Q: What does HSE06@PBE give for triclinic H₂PbAlO₂F₃ (P1̄) (-1.2% (001) biaxial strain)?
A: The calculated min. direct gap is 5.984 eV.

Q: What does LDA give for monoclinic Ge₂Bi₂Te₅ (Cm) (uniaxially strained by +2.25% along [100])?
A: The calculated min. direct gap is 0.386 eV.

Task: estimate the GLLB-SC result for monoclinic Ag₂Al₂SeS₃ (C2) (+3% (001) biaxial strain, out-of-plane dimension fixed).
Answer: calculated min. direct gap 3.120 eV

Task: estimate the WC result for monoclinic Mg₃Zn₃S₄Se₂ (Cm) (remark: doubtful: it relaxed to a cell whose proportions differ from the given one's by over 8%).
Answer: calculated min. direct gap 0.674 eV

Task: estimate the LDA result for trigonal H₂Sb₂HfO₆ (P3̄m1) (external pressure of 6 GPa).
Answer: calculated min. direct gap 2.831 eV

Task: estimate the HSE06@PBE result for monoclinic W₂SSe₃ (P2/m) (+1% (001) biaxial strain).
Answer: calculated min. direct gap 1.668 eV

As measured, Si3N4 (cubic spinel, Fd-3m) has a band gap of 4.8 eV (powder, soft X-ray absorption and emission spectroscopy).
Q: What does GFN1-xTB (tight binding) give for beta-Si₃N₄?
A: The calculated min. direct gap is 5.209 eV.

Task: estimate the HSE06@PBE result for monoclinic SnGeSiO₆ (P2).
Answer: calculated min. direct gap 4.944 eV

Task: estimate the PBE+SOC result for 2H-InCuO₂ (external pressure of 3 GPa).
Answer: calculated min. direct gap 0.682 eV

Task: estimate the GW (G0W0 from PBE) result for BiSbS3 (R3m).
Answer: calculated min. direct gap 0.625 eV

When unstrained RbBr (Fm-3m) is measured, the optical gap is 6.6 eV (lowest absorption peak).
Task: estimate the GW (G0W0 from PBE) result for CsCl-type RbBr (Pm-3m) (+1.5% uniaxial strain along [110]).
Answer: calculated min. direct gap 6.614 eV

Q: What does PBE give for monoclinic GeSi₂N₄ (Pm) (external pressure of 20 GPa)?
A: The calculated min. direct gap is 4.281 eV.

Q: What does HSE03 give for tetragonal ScAlN₂ (P4/mmm) (+1.6% (110) biaxial strain)?
A: The calculated min. direct gap is 1.620 eV.

Task: estimate the PW91 result for Sr2TiSnO6 (P4/m).
Answer: calculated min. direct gap 3.139 eV

Experimentally, WSSe (alloy, P63/mmc) has an optical gap of 1.77 eV (1 layer, micro-photoluminescence peak).
Q: What does r²SCAN+D3(BJ) give for hexagonal WSSe (P6̄m2)?
A: The calculated min. direct gap is 0.329 eV.

Task: estimate the PBEsol result for monoclinic MgZnBi₄O₁₂ (Pm) (+1.6% (001) biaxial strain).
Answer: calculated min. direct gap 0.196 eV